orthorhombic LuSBr (Pmmn, No. 59) was studied in vdW-DF-cx, where its calculated band gap equals 2.5 eV. Within HSE, cubic TaSTe (F-43m, No. 216) is found to have a calculated band gap of 0.0 eV. Within r2SCAN0, Pb2HfSnO6 (P4mm) is found to have a calculated band gap of 4.5 eV. HfSiC2 (P3m1) (on the lattice of TiSiC2) was studied in GGA-PBEsol, where its calculated band gap equals 0.8 eV. Experiment gives Al2GaN3 (alloy, P63mc) a band gap of 4.87 eV (film, optical transmittance and reflectance). trigonal Al2GaN3 (P3m1, No. 156) (+3% uniaxial deformation along [0001]) was studied in PBE+D3, where its calculated band gap equals 2.7 eV. rhombohedral InSbSeTe2 (R3m, No. 160) (in the BiSbSeTe2 lattice) was studied in LDA (VWN) (remark: doubtful: the gap is so narrow that the bands may be crossed or inverted), where its calculated band gap equals 0.1 eV. As measured, BP (F-43m) has a band gap of 2.0 eV (300 K). wurtzite BP was studied in HSE03, where its calculated band gap equals 1.6 eV. Measurements on Mg0.25Zn0.75O (alloy, wurtzite, P63mc) find a band gap of 3.8 eV (film, 300 K, optical absorption). cubic ordered Mg0.25Zn0.75O (P-43m, No. 215) (+1.5% uniaxial deformation along [001]) was studied in HSE, where its calculated band gap equals 2.9 eV. Within optB88-vdW, dolomite-type MgB2SnO6 is found to have a calculated band gap of 3.5 eV. trigonal ordered HgS0.5Se0.25Te0.25 (P3m1, No. 156) was studied in PBE+D3, where its calculated band gap equals 0.0 eV. As measured, unstrained CdS (sphalerite, F-43m) has a band gap of 2.4 eV. Within HSE, cubic CdS (F-43m, No. 216) ([111] axis strained by +2%, remaining dimensions unchanged) is found to have a calculated band gap of 1.7 eV. tetragonal LiSbO2 (P4mm, No. 99) was studied in HSE06@PBE (remark: doubtful: the step to a band edge, which was taken from another method's bands, may not hold here), where its calculated band gap equals 2.0 eV.